First-principles data

formula & space group & case & expt. & functional & remark & highest-frequency Γ mode without LO–TO splitting [cm⁻¹] \\
\hline
TaYO4 & P-4m2, #115 & - & TaYO4 (M fergusonite (monoclinic)): highest zone-centre phonon 825 cm⁻¹ (Raman-active modes only, Raman spectroscopy) & MACE-MPA-0 (machine-learned potential) & without LO-TO splitting & 655 \\
Al4As3Sb & R3m, #160 & - & - & GFN1-xTB (tight binding) & without LO-TO splitting & 404 \\
Ga2AlAs3 & Imm2 & +0.8% biaxial strain in the (001) plane & - & PBEsol & without LO-TO splitting & 351 \\
AlInPt & F-43m, #216 & (001)-plane biaxial strain: +1.2% & - & LDA & without LO-TO splitting & 237 \\
Nb6AsP5 & Cm, #8 & - & - & PET-MAD-S 1.6 (machine-learned potential) & without LO-TO splitting & 376 \\
anatase TiO2 & I4_1/amd, #141 & strained +4.5% in shear between [110] and [001] & unstrained TiO2 (anatase, I41/amd): highest zone-centre phonon 639 cm⁻¹ (powder, Raman) & PBEsol & without LO-TO splitting & 622 \\
SiZrCN & P4/mmm, #123 & - & - & PET-OMAD-S (machine-learned potential) & without LO-TO splitting & 630 \\
Al6P5As & P-4m2 & at 4 GPa & - & PBEsol & without LO-TO splitting & 493 \\
In4TeSeS2 & P3m1, #156 & - & - & PET-OMAD-S+D3(BJ) (machine-learned potential) & without LO-TO splitting & 271 \\
Ta3SiC4 & P-43m, #215 & - & - & PBEsol & without LO-TO splitting & 722 \\
CsCl-type AlNi & - & ε_biax = +1% in the (001) plane, all other strains zero & - & PBE & without LO-TO splitting & 278 \\
fluorite-type CoSi2 & Fm-3m & - & - & AM05 & without LO-TO splitting & 356 \\
NaCl-type CdTe & - & - & CdTe (F-43m): highest zone-centre phonon 141 cm⁻¹ (Raman scattering) & WC & without LO-TO splitting & 93 \\
In2AsP & P-4m2, #115 & (001)-plane biaxial strain: +2.4% & - & r²SCAN & without LO-TO splitting & 290 \\
zinc-blende SiSn & - & - & - & PBE & without LO-TO splitting & 334 \\
AlTaZrC & P-3m1, #164 & - & - & PET-OMat-S (machine-learned potential) & without LO-TO splitting & 636 \\
Pb4IBr7 & Cm & - & - & PET-OMAD-S (machine-learned potential) & without LO-TO splitting & 138 \\
hexagonal Pd2Si & - & - & - & PBEsol & without LO-TO splitting & 367 \\
YSc2N3 & P-3m1 & - & - & revPBE & without LO-TO splitting & 596 \\
BiSb3SeTe5 & Cm, #8 & - & - & SevenNet-0+D3(BJ) (machine-learned potential) & without LO-TO splitting & 168 \\
Fe6HfSi6 & P6/mmm, #191 & - & - & PET-OMat-S (machine-learned potential) & not the ground state; without LO-TO splitting & 469 \\
GaIn2Sb3 & I-4m2, #119 & - & - & r²SCAN & without LO-TO splitting & 210 \\
ZnMgO2 & R-3m, #166 & -3% strain along the [0001] axis, no transverse cell relaxation & - & PBEsol & without LO-TO splitting & 555 \\
Co3IrSi4 & R3, #146 & (0001)-plane biaxial strain: -1% & - & PBE & without LO-TO splitting & 423 \\